crystal & symmetry & system & theory & remark & result & experiment \\
\hline
chromite (Cr$_{2}$FeO$_{4}$) & - & - & RPBE & - & modulus of elasticity in shear (isotropic) 66.3 GPa; polycrystalline Young's modulus E 175 GPa; Poisson coefficient ν in the isotropic approximation 0.321; single-crystal elastic constant C11 226 GPa; single-crystal elastic constant C12 131 GPa; single-crystal elastic constant C13 131 GPa & shear modulus 104.9 GPa (chromite, spinel, single crystal, 298 K), C11 322.5 GPa (chromite, single crystal, 298 K), C12 143.7 GPa (chromite, single crystal, 298 K) \\
CuFeSe$_{2}$ & P-42m & - & HSE06+D3 & D3 may have made this false & local spin moment on Fe 3.57 Bohr magnetons & - \\
B2 RuZr & Pm-3m & - & vdW-DF3-opt2 & - & net magnetization 0.00 μB/atom & - \\
AlF$_{6}$Na$_{3}$ & P2$_{1}$/c & - & B3LYP & - & ε$_{∞}$ 1.80 & - \\
CrCl2 & Pnnm & - & r2SCAN & - & V/N 23.3 Å³/atom & volume 23.00 Å³/atom (diffraction) \\
X2 phase O$_{5}$SiY$_{2}$ & - & - & HSE06 & - & formation energy per atom -3.52 eV per atom & formation enthalpy -2868 kJ/mol (high-temperature drop solution calorimetry) \\
hP12-B$_{2}$W & - & - & vdW-DF-cx & - & formation energy per atom -0.36 eV per atom & - \\
CeOs4P12 & Im-3 & - & vdW-DF-cx & - & V/N 15.5 Å³/atom & - \\
merenskyite (PdTe$_{2}$) & - & - & HSE06, corrected for spin-orbit coupling & - & theoretical VBM–CBM gap 0.00 eV & band gap 0 eV (a metal, no gap) \\
CeSn$_{3}$ & Pm-3m & - & B3LYP & - & V/N 28.6 Å³/atom & volume 26.14 Å³/atom (diffraction) \\
CuB2O4 & I-42d & - & PBE & - & local spin moment on Cu 0.64 Bohr magnetons & - \\
BrSSb & Pnma & geometry: r2SCAN-rVV10 & CAM-B3LYP & - & theoretical minimum direct band gap 5.17 eV & band gap 2.2 eV (single crystal, photoconductivity spectrum) \\
B2 AlRh & Pm-3m & - & BEEF-vdW & - & lattice parameter a 3.009 angstrom & a = 2.981 Å (B2) \\
WOCl4 & I4 & - & r2SCAN & - & lattice parameter a 8.777 angstrom; length of lattice vector c 3.931 angstrom & a = 8.463, c = 3.989 Å (tetragonal, X-ray powder diffraction) \\
Na2SO3 & P-3 & - & B3LYP & - & lattice parameter a 5.498 angstrom; length of lattice vector c 6.202 angstrom & a = 5.44, c = 6.13 Å (G3_2) \\
corundum-type Mg$_{4}$O$_{9}$Ta$_{2}$ & P-3c1 & - & r²SCAN+D4 & - & static relative permittivity 11.8 & static permittivity 14 (ceramic, sintered at 1200 C) \\
BrCsI$_{2}$Pb & Pnma & - & r²SCANh & - & formation energy per atom -1.32 eV per atom & - \\
orthorhombic BeN$_{2}$Si & - & - & optB86b-vdW & - & lattice parameter a 4.989 angstrom; b 5.760 angstrom; length of lattice vector c 4.692 angstrom & a = 4.977, b = 5.747, c = 4.674 Å (diffraction, on the paper's own axes) \\
Si$_{2}$Th$_{3}$ & P4/mbm & - & HSE06+D3 & - & lattice parameter a 7.741 angstrom; length of lattice vector c 4.069 angstrom & a = 7.835, c = 4.154 Å (diffraction) \\
orthorhombic FeLaO$_{3}$ & Pnma & - & revPBE+D3 & - & theoretical VBM–CBM gap 0.76 eV & - \\
L12 FePt$_{3}$ & Pm-3m & - & PBE+D3 & - & lattice parameter a 3.865 angstrom & a = 3.866 Å (isoferroplatinum) \\
Heusler GeLiPd$_{2}$ & - & - & r²SCAN+D4 & - & P-wave velocity 4.56 km/s; shear sound velocity 1.98 km/s; θ$_{D}$ 263 K & Debye temperature 244 K (from the heat capacity's T³ term, on a polycrystal) \\
B2 ClTl & - & - & rVV10 & - & theoretical VBM–CBM gap 1.95 eV & band gap 3.22 eV (indirect) \\
SmPd2Al3 & P6/mmm & - & optB86b-vdW & - & V/N 17.8 Å³/atom & volume 17.76 Å³/atom (diffraction) \\
gurimite (Ba$_{3}$O$_{8}$V$_{2}$) & - & - & r²SCAN0 & the highest polar mode's & zone-centre transverse optical phonon frequency 916 cm⁻¹ & - \\
chalcopyrite AlCuSe$_{2}$ & - & - & HSEsol & - & theoretical VBM–CBM gap 2.29 eV & band gap 2.65 eV (chalcopyrite, 110 K) \\
alpha-IrV & - & - & rVV10 & - & local spin moment on V 0.00 Bohr magnetons & - \\
B$_{4}$W & P6$_{3}$/mmc & - & optB86b-vdW & - & V/N 8.3 Å³/atom & - \\
marcasite-type FeSe$_{2}$ & - & - & LDA & - & V/N 15.5 Å³/atom & volume 16.61 Å³/atom (diffraction) \\
SrZrO3 & Pnma & - & r²SCAN0 & - & lattice parameter a 5.809 angstrom; b 8.171 angstrom; length of lattice vector c 5.768 angstrom & a = 4.1 Å (perovskite, on the paper's own axes) \\
filled skutterudite Ru$_{4}$PrP$_{12}$ & - & - & rev-vdW-DF2 & - & V/N 15.6 Å³/atom & - \\
Gd2O3 & Ia-3 & - & optB88-vdW & - & formation energy per atom -3.75 eV per atom & formation enthalpy -1819.6 kJ/mol (298.15 K) \\